HSE run on In2GaB6 (R-3m) (remark: without LO-TO splitting) finished: highest-frequency Γ mode without LO–TO splitting = 863 cm^-1
r²SCAN run on CrMo2Co6Zn3 (Cmmm, no. 65) (remark: without LO-TO splitting) finished: highest-frequency Γ mode without LO–TO splitting = 299 cm^-1
r²SCAN run on HgZn2SeTe2 (Imm2), -0.5% uniaxial strain along [010] (remark: without LO-TO splitting) finished: highest-frequency Γ mode without LO–TO splitting = 194 cm^-1
GGA-PBEsol run on Ag9Cu (P4/mmm, no. 123) (remark: without LO-TO splitting) finished: highest-frequency Γ mode without LO–TO splitting = 198 cm^-1
r²SCAN run on Hf2VMo2 (R-3m, no. 166) (remark: without LO-TO splitting) finished: highest-frequency Γ mode without LO–TO splitting = 217 cm^-1
r²SCAN run on LaLuS3 (Cmcm, no. 63) (remark: without LO-TO splitting) finished: highest-frequency Γ mode without LO–TO splitting = 352 cm^-1
r²SCAN run on LaLuSe3 (Pnma, no. 62) (remark: without LO-TO splitting) finished: highest-frequency Γ mode without LO–TO splitting = 208 cm^-1
GGA-PBEsol run on Mg2Y3Sc (P4/mmm, no. 123), -3% uniaxial strain along [100] (remark: without LO-TO splitting) finished: highest-frequency Γ mode without LO–TO splitting = 228 cm^-1
r²SCAN run on Ruddlesden–Popper Sr3Ti2O7 (I4/mmm), +2.25% shear strain between [100] and [001] (remark: without LO-TO splitting) finished: highest-frequency Γ mode without LO–TO splitting = 689 cm^-1
GGA-PBEsol run on LaYPtPd (F-43m, no. 216) (remark: without LO-TO splitting) finished: highest-frequency Γ mode without LO–TO splitting = 142 cm^-1
PBE0 run on K2CdCl2Br2 (I4/mmm), on the lattice of Rb2CdCl2Br2 (remark: without LO-TO splitting) finished: highest-frequency Γ mode without LO–TO splitting = 221 cm^-1
PET-OMAD-S (machine-learned potential) run on In2STe2 (Imm2, no. 44) (remark: without LO-TO splitting) finished: highest-frequency Γ mode without LO–TO splitting = 317 cm^-1
PET-OMat-S+D3(BJ) (machine-learned potential) run on Mg2HgZn2Se5 (R3m, no. 160), +3% uniaxial strain along [11-20], other dimensions held (remark: without LO-TO splitting) finished: highest-frequency Γ mode without LO–TO splitting = 316 cm^-1
PET-MAD-S 1.6 (machine-learned potential) run on Nb5Ru (P4/mmm) (remark: without LO-TO splitting) finished: highest-frequency Γ mode without LO–TO splitting = 215 cm^-1
r²SCAN run on BaLaPd2P2 (P-3m1, no. 164) (remark: without LO-TO splitting) finished: highest-frequency Γ mode without LO–TO splitting = 272 cm^-1
DFT-LDA run on chalcopyrite CuGaS2, -3% uniaxial strain along [110] (remark: without LO-TO splitting) finished: highest-frequency Γ mode without LO–TO splitting = 378 cm^-1; vs expt.: unstrained CuGaS2 (chalcopyrite, I-42d): highest zone-centre phonon 372 cm⁻¹ (Raman spectroscopy)
r²SCAN+rVV10 run on Mo2PdTe3Se3 (R3, no. 146) (remark: without LO-TO splitting) finished: highest-frequency Γ mode without LO–TO splitting = 208 cm^-1
r²SCAN run on Cd4HgSSe4 (R3m, no. 160), +1.6% biaxial strain in the (0001) plane, other dimensions held (remark: without LO-TO splitting) finished: highest-frequency Γ mode without LO–TO splitting = 263 cm^-1
MACE-MPA-0 (machine-learned potential) run on NiCoO2 (R-3m, no. 166), +3.6% biaxial strain in the (0001) plane, other dimensions held (remark: without LO-TO splitting) finished: highest-frequency Γ mode without LO–TO splitting = 575 cm^-1
HSE run on NbAs2 (P6422) (remark: without LO-TO splitting) finished: highest-frequency Γ mode without LO–TO splitting = 206 cm^-1; vs expt.: NbAs2 (monoclinic, C2/m): highest zone-centre phonon 300 cm⁻¹ (single crystal, 10 K, polarized Raman scattering)
PET-OMAD-S (machine-learned potential) run on CdHg5Se3Te3 (P3m1, no. 156) (remark: without LO-TO splitting) finished: highest-frequency Γ mode without LO–TO splitting = 168 cm^-1
r²SCAN run on VWRhPt (Pmmm, no. 47), +4.5% shear strain between [100] and [001] (remark: without LO-TO splitting) finished: highest-frequency Γ mode without LO–TO splitting = 252 cm^-1
rVV10 run on h-BN (P63/mmc), -1.5% uniaxial strain along [1-100] (remark: without LO-TO splitting) finished: highest-frequency Γ mode without LO–TO splitting = 1370 cm^-1; vs expt.: unstrained BN (hexagonal, AA' stacking, P63/mmc): highest zone-centre phonon 1366 cm⁻¹ (Raman spectroscopy)
rVV10 run on NaAcSbH (P-6m2, no. 187), +2% uniaxial strain along [0001], other dimensions held (remark: without LO-TO splitting) finished: highest-frequency Γ mode without LO–TO splitting = 761 cm^-1
MACE-MPA-0 (machine-learned potential) run on Pb4SnTe5 (R-3m, no. 166) (remark: without LO-TO splitting) finished: highest-frequency Γ mode without LO–TO splitting = 139 cm^-1
GGA-PBEsol run on D019 Fe3Ga (P63/mmc), -0.8% uniaxial strain along [0001] (remark: without LO-TO splitting) finished: highest-frequency Γ mode without LO–TO splitting = 314 cm^-1
rVV10 run on H5NBr2 (Imm2), at 4 GPa (remark: without LO-TO splitting) finished: highest-frequency Γ mode without LO–TO splitting = 3143 cm^-1
PET-OMat-S (machine-learned potential) run on LiAu2SbS4 (I-4, no. 82), on the lattice of LiAg2SbS4 (remark: without LO-TO splitting) finished: highest-frequency Γ mode without LO–TO splitting = 315 cm^-1
MACE-MPA-0 (machine-learned potential) run on CaZr2TeO8 (Cmmm) (remark: without LO-TO splitting) finished: highest-frequency Γ mode without LO–TO splitting = 732 cm^-1
GGA-PBEsol run on WPt2 (I4/mmm, no. 139) (remark: without LO-TO splitting) finished: highest-frequency Γ mode without LO–TO splitting = 178 cm^-1
HSE run on V4Au (I4/m, no. 87), on the lattice of Ta4Au (remark: without LO-TO splitting) finished: highest-frequency Γ mode without LO–TO splitting = 211 cm^-1
MACE-MPA-0 (machine-learned potential) run on Zr6AlO (R-3, no. 148) (remark: without LO-TO splitting) finished: highest-frequency Γ mode without LO–TO splitting = 385 cm^-1